crystal	symmetry	case	experimental value	method	remark	result
ZnS	P3m1	Ir substituting for Zn (site 1 of 8), 3.12% Ir	-	DFT-r2SCAN	doubtful: the run may have ended in a false, metastable or unconverged electronic or spin state	cell parameter a 3.808 Å; lattice parameter c 24.93 Å; average nearest-neighbor distance at the 4-coordinate dopant site 2.323 Å; relative change in volume per atom -0.076 %
MgPd4Zn2Ga	P4/mmm	-	-	MGGAC	-	DOS within ~0.4 eV of EF 0.304 states/eV per atom
Sc2GeSb2Te7	P-3m1	Br_{Te} center (next to 3 Sc), site fraction 1/21	-	MGGAC	doubtful	M_tot per cell 1 Bohr magnetons; largest single-site spin moment (m_max) 0.204 Bohr magnetons
Ba2MgF6	P-3m1	-	-	SevenNet-0 (machine-learned potential)	-	frequency of the lowest Γ-point optical mode (negative values denote imaginary frequencies) -52.42 cm⁻¹
In3GaSe4	P-6m2	Sb substituting for Se (site 1 of 4), 1 in 24	-	rVV10	-	substitution energy E_sub 1.30 eV
Ti6NiAg3Al2	I4mm	-	-	DFT-PBEsol	-	DOS within ~0.4 eV of EF 1.078 states/eV per atom; isotropic shear modulus μ (Hill approximation) 52.27 GPa; isotropic Young's modulus in the Voigt–Reuss–Hill (VRH) scheme 137.8 GPa; energy of mixing ΔE_mix (reference states: Ti3Ni2Al and Ti3Ag2Al, both in space group P4/mmm) 27.38 meV atom⁻¹; Hill-averaged Poisson ratio 0.318; isotropic aggregate VP 5.519 km s⁻¹
Nb10Ge7	P-31m	V_{Ge}^0 center (6-fold site), Ge-rich environment, 34 atoms per supercell	-	DFT-PBEsol	-	formation energy 1.57 eV
YErNi6Si4	P6/mmm	-	-	DFT-HSE06	not the ground state; doubtful: the cells may be in different spin or electronic states, so their differences needn't come from the stated change	magnetization M 0.38 Bohr magnetons per atom
Nb3Ni5Sb5	C2	Nb_{i}^0 center, relative to the pure elements, supercell of 26 atoms	-	DFT-r2SCAN	-	formation energy 1.10 eV
RhPd4Ni4(110) surface	I4/mmm	film thickness 11.2 Å	-	DFT-HSE06	doubtful: the cells may be in different spin or electronic states, so their differences needn't come from the stated change	DOS within ~0.2 eV of EF 0.245 states/eV per atom; degree of spin polarisation around EF -6.58 %; largest single-site spin moment (m_max) 1.418 Bohr magnetons
InB3N4	P3m1	-	-	DFT-PBEsol	-	formation energy per atom -0.38 eV atom⁻¹
WCo3	Pmmn	-	-	DFT-HSE06	-	magnetization M 0.91 Bohr magnetons per atom
ordered W0.5Mo0.5Se0.75Te1.25	P3m1	W_{Mo}^0 center (site 1 of 2), supercell of 36 atoms	-	PBE0@PBE	-	calculated largest energy gap near the Fermi level 1.748 eV; calculated gap between the highest occupied and lowest unoccupied levels 1.748 eV
TaMoN2(11-20) surface	P-6m2	film thickness 7.2 Å	-	DFT-PBEsol	-	work function 3.93 eV
K2AgSb	Cmcm	-	-	TASK	-	calculated largest energy gap near the Fermi level 2.131 eV; calculated gap between the highest occupied and lowest unoccupied levels 2.131 eV
BaMoF6	R-3m	(11-20) surface, 11.2 Å film	-	HISS	-	largest single-site spin moment (m_max) 1.294 Bohr magnetons
YNiP2(100) surface	I-4m2	film thickness 9.4 Å	-	DFT-PBEsol	-	work function 3.96 eV
Hf2PtSe3Te3	-	neutral Hf vacancy (next to 3 Se and 3 Te) in a sheet, 27-atom cell	-	DFT-HSE06	-	calculated largest energy gap near the Fermi level 0.574 eV; calculated gap between the highest occupied and lowest unoccupied levels 0.000 eV
Cs2ZnSnTe4(100) surface	I-42m	film thickness 4.5 Å	-	DFT-HSE06	-	specific surface energy 0.16 J m⁻²
Pt2PdGe	Fmmm	Fe_{Pt} center (13-fold site), site fraction 1/16	-	DFT-r2SCAN	-	substitution energy E_sub 0.52 eV
RbLiGeF6(11-20) surface	P312	film thickness 5.2 Å	-	r2SCAN+D3(BJ)	-	calculated band gap 7.26 eV
Ag3BiSe4	P-43m	-	-	DFT-r2SCAN	-	volume 28.3 Å³ per atom
Ra2ZnBi2	Ibam	-	-	DFT-HSE06	-	calculated band gap 0.83 eV
Cs6Na3Ir3OCl17	P1	-	-	DFT (LDA)	-	largest single-site spin moment (m_max) 0.520 Bohr magnetons
AsP	R-3m	freestanding sheet, 2 layers thick	bulk AsP (alloy, Cmce): band gap 0.23 eV (FTIR absorption)	BEEF-vdW	-	calculated band gap 1.60 eV
Li2TlAsS4(100) surface	I-42m	film thickness 6.6 Å	-	r2SCAN+SOC	-	ionization potential (IP) 6.19 eV
double perovskite Ba2CoWO6	-	N_{O} center, with 16.7% nitrogen	-	HSEsol	-	M_tot per cell 2.002 Bohr magnetons; largest single-site spin moment (m_max) 1.661 Bohr magnetons
CaZnP(001) surface	C2/m	film thickness 18.8 Å	-	r2SCAN-L	-	ionization potential (IP) 2.99 eV
Zr3CoNi2Al3(10-10) surface	P-62m	film thickness 17.6 Å	-	DFT-HSE06	-	work function 3.70 eV
wolframite-type ScTaO4	-	Y_{Sc} center, site fraction 1/4	-	DFT-r2SCAN	-	substitution energy E_sub -0.13 eV
Nb4Ni	Fmmm	-	-	DFT-PBEsol	-	frequency of the lowest Γ-point optical mode (negative values denote imaginary frequencies) 74.86 cm⁻¹
CaThBr6	Pmma	-	-	r2SCAN+D3(BJ)	doubtful	electron effective mass 5.19 mₑ